Q: What does r2SCAN give for zincblende BeTe?
A: The aggregate shear modulus is 42.7 GPa, the aggregate Young's modulus is 103 GPa, the ν (polycrystalline) is 0.210, the elastic stiffness c11 is 101 GPa, the elastic stiffness c12 is 38.3 GPa and the elastic stiffness c13 is 38.3 GPa.
In the lab, BeTe (F-43m) shows a C11 of 89 GPa (film, Raman frequencies of folded acoustic phonons).

Task: estimate the HSE06+D3 result for rhombohedral Sb2Te3 [R-3m].
Answer: aggregate shear modulus 29.8 GPa, aggregate Young's modulus 72.5 GPa, ν (polycrystalline) 0.217, elastic stiffness c11 92.2 GPa, elastic stiffness c12 18.8 GPa and elastic stiffness c13 27.8 GPa
Experiment gives it a shear modulus of 18 GPa (polycrystal, 300 K, resonant ultrasound) and a Young's modulus of 45 GPa (polycrystal, 300 K, resonant ultrasound).

Q: What does r2SCAN0 give for NaO$_{6}$Si$_{2}$V [C2/c]?
A: The aggregate shear modulus is 80.4 GPa, the aggregate Young's modulus is 201 GPa, the ν (polycrystalline) is 0.250, the elastic stiffness c11 is 240 GPa, the elastic stiffness c12 is 99.5 GPa and the elastic stiffness c13 is 57.8 GPa.

Task: estimate the optB86b-vdW result for K2Cd(CN)4 [Fd-3m].
Answer: aggregate shear modulus 2.34 GPa, aggregate Young's modulus 6.73 GPa, ν (polycrystalline) 0.436, elastic stiffness c11 21.5 GPa, elastic stiffness c12 15.4 GPa and elastic stiffness c13 15.4 GPa